Simulation summary

Q: What does r2SCAN+U give for K3CeF6 in Fm-3m?
A: The formation energy from the elements is -3.43 eV atom⁻¹.

Task: estimate the PBE with ACBN0's U's result for rock-salt AgCl in Fm-3m.
Answer: average ACBN0 Hubbard U on the p orbitals of the most electronegative anion 2.9 eV

Q: What does r2SCAN+D4, at 300 K with vibrations give for Zr₂Ir₂BiSb in #156?
A: The mean atomic volume at T = 300 K (r²SCAN, lattice vibrations included) is 21.69 Å^3/atom.

Q: What does r²SCAN give for BeF₂ in #217 (remark: without LO-TO splitting)?
A: The maximum zone-center phonon frequency (no LO-TO splitting) is 916 1/cm.

Q: What does r2SCAN+rVV10 give for La₂CuZrO₆ in #14?
A: The ρ is 6.62 g/cc and the E_coh is 6.76 eV atom⁻¹.

Q: What does r2SCAN+rVV10 give for NaMo₂O₄ in #12?
A: The calculated electronic band gap is 0.29 eV.

Task: estimate the r2SCAN+rVV10 result for HgTlSi5As3 in R3m.
Answer: magnetic moment per atom 0.00 μ_B/atom

Q: What does r2SCAN+U give for Cs₃Fe₂F₉ in #194 (remark: the magnetic order is undecided)?
A: The largest atomic magnetic moment is 3.97 Bohr magnetons, the net magnetization is 0.42 T and the energy gain of the FM state over the most stable alternative spin configuration is 0.0 meV per magnetic atom.

Task: estimate the r²SCAN result for V2O5 in I213.
Answer: cell volume per atom 29.1 Å^3/atom
Experiment gives V2O5 (Pmmn) a volume of 12.91 Å³/atom (diffraction).

Q: What does an optimally tuned hybrid with spin-orbit coupling give for K₂NaInF₆ in #225?
A: The calculated electronic band gap is 10.93 eV.

Q: What does GGA-PBE give for C49 HfSi₂?
A: The formation energy from the elements is -0.56 eV atom⁻¹.

Q: What does r2SCAN+rVV10 give for LaThPSe3 in Pc?
A: The formation energy from the elements is -1.83 eV atom⁻¹.

Task: estimate the r²SCAN result for Mn3Fe2Se6 in P-3m1.
Answer: cell volume per atom 22.1 Å^3/atom

Task: estimate the GGA-PBEsol result for CsTaS₃ in #19.
Answer: formation energy from the elements -1.18 eV atom⁻¹

Task: estimate the GGA-PBE result for GdOs2 in P63/mmc.
Answer: ρ 16.25 g/cc, decomposition energy (negative if stable) -144 meV/atom, E_coh 7.07 eV atom⁻¹ and DOS(EF) 1.10 per eV per atom

Task: estimate the r2SCAN+rVV10 result for Cs₃Au₃As₂ in #186.
Answer: ρ 6.52 g/cc, decomposition energy (negative if stable) 78 meV/atom and E_coh 3.00 eV atom⁻¹